Calculated properties

r2SCAN meta-GGA gives Li substituting for Zn in Au7Zn (Fm-3m) (1 in 4) a lattice constant a of 8.186 angstrom, a mean dopant-site bond length (CN = 12) of 2.890 angstrom and a ΔV_atom/V_atom of -0.021 %.
r2SCAN meta-GGA predicts that a neutral vanadium monovacancy in Ta5VCN5 (P3m1) (48 atoms/cell) has an average displacement of first-nearest-neighbor atoms away from the defect site of 0.115 angstrom and a maximum host-atom displacement Δr_max of 0.157 angstrom.
DFT-LDA gives a neutral In monovacancy (next to 4 Sb) in In2Al2AsSb3 (Pm) (32 atoms/cell) a calculated HOMO-LUMO gap of 0.000 eV.
DFT (PBEsol) predicts that a Sn-for-Ga substitution (14-fold site) in Rh2NiGa3 (P4/mmm) (1 out of 12) has a substitutional energy of 0.91 eV.
HSE06 hybrid DFT predicts that Li3TaO4 (C2/m) has a cell volume per atom of 9.4 Å³ per atom. As measured, Li3TaO4 (C2/c) has a volume of 9.43 Å³/atom (293 K, diffraction).
DFT (PBEsol) gives the BaSrBiF2(100) surface (I4mm) (8.2 Å thick) an average nearest-neighbor distance ⟨d_NN⟩ of 2.580 angstrom, a film thickness (nucleus to nucleus) of 6.410 angstrom and a minimum interatomic distance of 2.325 angstrom.
SevenNet-l3i5 (machine-learned potential) gives a Co-for-Ge substitution in A15 Nb3Ge (1 out of 8) a substitutional energy of 0.62 eV.
r2SCAN meta-GGA predicts that a neutral Al monovacancy (site 2 of 6) in Al3PSb2 (P3m1) (36 atoms/cell) has a calculated widest gap in the density of states around E_F of 0.653 eV and a calculated HOMO-LUMO gap of 0.000 eV.
PBEsol+DMFT gives a Co-for-Ni substitution in MgNi2 (Fd-3m) (1 out of 16) a largest persistent d-electron local moment in the paramagnet of 0.649 Bohr magnetons and a maximum equal-time d-shell moment of 1.509 Bohr magnetons.
PET-OMAD-S (machine-learned potential) gives the (100) surface of Mg5LaY2 (I4/mmm) (5.3 Å film) a surface energy γ of 0.78 J/m^2.
DFT (PBEsol) gives NiCo (P2/m) a cell volume per atom of 10.4 Å³ per atom.
r2SCAN+D3(BJ) predicts that a neutral As monovacancy (site 3 of 5) in Ga8P3As5 (R3m) (48 atoms/cell) (remark: doubtful: the moment doesn't fit the electron count, so bands are partly filled on this k-mesh) has a calculated HOMO-LUMO gap of 0.000 eV.
r2SCAN meta-GGA predicts that an Al-for-Zn substitution (4-fold site) in Sr2Pt4Zn3Ga (C222) (1 out of 9) has a near-Fermi-level density of states (DOS, window half-width ≈ 0.4 eV) of 0.336 states/eV per atom.
r2SCAN meta-GGA gives the (100) surface of SrAc2S2H4 (I4/mmm) (8.3 Å film) an EA of 2.15 eV.
DFT (PBEsol) predicts that Ni3AgCu2Al8 (Pm) has a near-Fermi-level density of states (DOS, window half-width ≈ 0.4 eV) of 0.394 states/eV per atom and a formation energy referenced to the R3m phases of Ag2CuAl4 and Ni2CuAl4 of 16.72 meV/atom.
MACE-MPA-0+D3(BJ) (machine-learned potential) gives Be2Ge2PSbAs2 (C2) a cell volume per atom of 20.0 Å³ per atom.